Crystal, Space group, System, Functional, Remark, Calculated band gap [eV], lab value
TiTaO4, Cmmm, at p = 7.5 GPa, GGA-PBEsol, -, 0.0, -
titanium dioxide, P3221, -, PBEsol0, -, 5.7, "TiO2 (anatase, I41/amd): band gap 3.2 eV (bulk value)"
ZnSnPSb, I212121, constrained to the ZnSnPAs lattice, r²SCANh, -, 0.8, -
MoSSe, -, two-dimensional (2D) nanosheet, GGA-PBE, -, 1.5, -
ordered Sn0.5Si2.5C, Cm, "biaxial ε∥ = +1.5%, (001) plane", r²SCAN, -, 0.0, -
tungsten trioxide, P-421m, -, GGA-PBE, -, 1.2, WO3 (P21/c): band gap 2.6 eV
SnMgO2, P4mm, -, r²SCAN+rVV10, -, 1.7, -
Ba2InNbO6, Amm2, on the lattice of Pb2InNbO6, AM05, -, 2.1, -
Mn3Au3O8, R32, -, GGA-PBEsol, -, 0.0, -
ordered Hf0.5Zr0.5O2, I41/a, "biaxial ε∥ = +1.5%, (001) plane", GGA-PBE, -, 4.0, -
Co2ZnSn, P4/mmm, spin polarization neglected, DFT-LDA, -, 0.0, -
TiCoNi2Al2, Amm2, -, AM05, -, 0.0, -
CdInAlO4, Imma, +3% biaxial strain in the (001) plane, DFT-LDA, -, 1.1, -
SrHfC3N6, R3, [0001]–[1-100] shear strain: +2.25%, r²SCAN, -, 4.0, -
W2SSe3, P3m1, -0.75% biaxial strain in the (0001) plane, HSE06@PBE, -, 1.2, -
In2GaAlO6, P-6m2, "biaxial ε∥ = -1.5%, (0001) plane", GGA-PBE, -, 1.7, -
MgZnO2, P3m1, -0.5% uniaxial strain along [1-100], HSE06@PBE, -, 3.5, "Mg0.5Zn0.5O (alloy): band gap 4.5 eV (film, metastable solid solution)"
sinoite (disilicon dinitride oxide), -, [010] axis strained uniaxially by -1.2%, PBE0@PBE, -, 7.2, -
CSiO4, P-6m2, -, r²SCAN, -, 6.2, -
YAl2N3, P-3m1, -, HSE, -, 1.7, -
Ag2AuSn, Fm-3m, constrained to the Ag2NiSn lattice, AM05, -, 0.0, -
Pb3STe2, I4/mmm, +0.8% biaxial strain in the (001) plane, r²SCAN, -, 0.6, -
Zr3Ge3N8, R-3m, -, LDA (VWN), -, 1.1, -
AlBN2, P-6m2, -, HSE, -, 3.6, -
Zr3Si3N8, R3, -, HSE06@PBE, -, 3.9, -
Ge3Sn, P3m1, -, LDA+SOC, -, 0.0, -
GdRu2Ge2, I4/mmm, on the lattice of GdFe2Ge2, r²SCAN, -, 0.0, -
K4ZnAsP, R3m, -, GGA-PBEsol, -, 0.9, -
YNbCoAu, Amm2, [001] axis strained uniaxially by +0.75%, GGA-PBEsol, -, 0.0, -
CdHgSTe, R3m, "biaxial ε∥ = -1.5%, (0001) plane", GGA-PBE, -, 0.0, -
cubic BaZrO3, Pm-3m, +2% biaxial strain in the (111) plane, HSE06@PBE, -, 4.7, "unstrained BaZrO3 (cubic perovskite, Pm-3m): band gap 4.74 eV (UV-visible transmittance)"
ordered MoS0.5Se1.5, P-3m1, -, GFN1-xTB (tight binding), doubtful: it relaxed to a cell whose proportions differ from the given one's by over 8%, 0.8, -